At the anisotropic Eliashberg theory in r²SCAN level, rock-salt SnAs in Fm-3m shows a superconducting temperature by anisotropic Eliashberg theory in r2SCAN of 1.7 K. In the lab, SnAs (Fm-3m) shows a superconducting temperature of 3.6 K (roughly, from the resistivity, on a crystal). According to r²SCAN+rVV10, AlHCl2 in Immm has a formation energy of -1.27 eV/atom. At the r²SCAN, on the structure from HSE06, of the electrons alone, at long wavelengths level, TiHfZn2N4 in Pmn21 shows a refractive index in r2SCAN of 2.566 and a birefringence in r2SCAN of 0.117. According to r²SCAN+rVV10, PtPbO2 in Pccm has a volume of 15.2 Å³/atom.